Task: estimate the DFT (r2SCAN) result for P substituting for As in FeAs2 (space group Pnnm) (12.5% P).
Answer: computed largest spacing between adjacent energy levels near the Fermi level 0.466 eV and computed HOMO-LUMO gap 0.466 eV
As measured, undoped FeAs2 (marcasite, Pnnm) has a band gap of 0.2 eV.

Task: estimate the r²SCAN+SOC result for a P dopant on a C site (P_C) in monoclinic TaNbC (space group C2/m, No. 12) (+1.5% biaxial strain in the (11-20) plane, 1/8 doping) (remark: doubtful: it includes the strain energy of another functional's geometry).
Answer: energy of substitution 1.5 eV

Q: What does DFT-LDA give for orthorhombic Hf₂TiVO₈ (space group C222, No. 21) (remark: doubtful)?
A: The density of electronic states g(E) within roughly 0.4 eV on either side of the Fermi level is 0.276 states/eV per atom and the spin polarisation near the Fermi level is 85.53 %.

Q: What does PBE+D4 give for a neutral Se-on-Te antisite (site 4 of 5) in BiSb3SeTe5 (space group Cm) (30-atom cell, from the pure elements) (remark: doubtful: it includes the strain energy of another functional's geometry)?
A: The E_form is -0.1 eV.

Q: What does DFT (PBE) give for orthorhombic IrNiSi₂ (space group Pmc2₁, No. 26)?
A: The lattice parameter a is 3.309 Å, the cell parameter along the b axis is 5.972 Å, the cell parameter along the c axis is 5.425 Å, the theoretical density is 9.512 g/cm3, the average nearest-neighbor distance is 2.346 Å and the closest atom–atom distance is 2.321 Å.

Q: What does MACE-MPA-0 (machine-learned potential) give for a P dopant on a Ge site (P_Ge) in orthorhombic GeSi₃ (space group Fmm2, No. 42) (site fraction 1/8)?
A: The energy of substitution is -0.2 eV.

Task: estimate the r²SCAN+D3(BJ) result for an orthorhombic GaAl₂P₂As(010) slab (space group Imm2, No. 44) (5.9 Å thin film).
Answer: electron affinity 5.0 eV

Task: estimate the SevenNet-0+D3(BJ) (machine-learned potential) result for orthorhombic AuAlSe₂ (space group Pmn2₁, No. 31).
Answer: wavenumber of the lowest-lying optical phonon at the Brillouin zone centre (negative if imaginary) 30.12 1/cm

Q: What does PW91 give for orthorhombic W₃MoGe₂Si₆ (space group Imm2, No. 44) (remark: doubtful: it includes the strain energy of another functional's geometry)?
A: The formation energy is -0.2 eV atom⁻¹.

Task: estimate the vdW-DF-cx result for a sheet of monoclinic BiSbSe₂Te (space group C2/m, No. 12) (2 monolayers).
Answer: computed E_g (direct) 0.585 eV
Experimentally, bulk BiSbSe2Te (tetradymite solid solution, R-3m) has a band gap of 0.3 eV (77 K, scanning tunneling spectroscopy).

Q: What does DFT (PBEsol) give for tetragonal Ba₂TiNbO₆ (space group P4/mmm, No. 123)?
A: The density of electronic states g(E) within roughly 0.4 eV on either side of the Fermi level is 0.199 states/eV per atom.

Q: What does DFT (PBEsol) give for tetragonal Zn₅S₄Te (space group I-4m2, No. 119)?
A: The volume is 21 Å^3/atom.

Q: What does PBE+D3 give for an alpha-Li₂O(111) slab (21.4 Å thin film) (remark: doubtful: it includes the strain energy of another functional's geometry)?
A: The E_surf is 1.1 J/m².

Q: What does SevenNet-0 (machine-learned potential) give for tetragonal Mg₂AgCuAs₂ (space group P-4m2, No. 115) (remark: without LO-TO splitting)?
A: The top zone-centre optical mode is 229 1/cm.

Task: estimate the MACE-MPA-0 (machine-learned potential) result for tetragonal Mg₃CdCu₈ (space group P-4m2, No. 115).
Answer: compression modulus 88 GPa

Task: estimate the DFT (PBE) result for a β-HgS(110) slab (18.7 Å thin film).
Answer: computed E_g (direct) 0.213 eV
Measurements on HgS (F-43m) find an optical gap of 0.54 eV (film, absorption edge from transmission and reflection).

Task: estimate the HSE03 result for a trigonal Cu₂GaAlO₄(10-10) slab (space group P-3m1, No. 164) (12.6 Å thin film).
Answer: electron affinity 3.5 eV

Task: estimate the PW91 result for orthorhombic Na₂MgCl₄ (space group Pbam, No. 55) (remark: doubtful: it includes the strain energy of another functional's geometry).
Answer: formation energy -1.9 eV atom⁻¹

Q: What does MACE-MPA-0 (machine-learned potential) give for orthorhombic In₃AlSb₄ (space group Pmm2, No. 25)?
A: The formation energy is -0.1 eV atom⁻¹.

Q: What does r²SCAN+D3(BJ) give for an orthorhombic Ca₂CuO₃(001) slab (space group Immm, No. 71) (12.0 Å thin film) (remark: doubtful)?
A: The density of electronic states g(E) within roughly 0.2 eV on either side of the Fermi level is 0.110 states/eV per atom.

Q: What does DFT (PBEsol) give for a neutral vacant In site (Va_In) (site 2 of 2) in trigonal In₂AlN₃ (space group P3m1, No. 156) (supercell size: 24 atoms) (remark: doubtful: the cell isn't fully relaxed)?
A: The computed largest spacing between adjacent energy levels near the Fermi level is 0.280 eV and the computed HOMO-LUMO gap is 0.000 eV.

Q: What does DFT (PBE) give for a trigonal CuFeOSe(11-20) slab (space group P3m1, No. 156) (3.5 Å thin film) (remark: not the ground state)?
A: The work function is 5.2 eV.

Task: estimate the HSE06@PBE result for a sheet of 3R-MoS₂ (4 monolayers).
Answer: computed E_g (direct) 2.202 eV

Q: What does DFT (PBEsol) give for neutral O at an interstitial site (Oᵢ) in tetragonal ThGeSe (space group I4/mmm, No. 139) (vs. pure elements, 30 atoms/cell) (remark: doubtful)?
A: The E_form is -2.8 eV.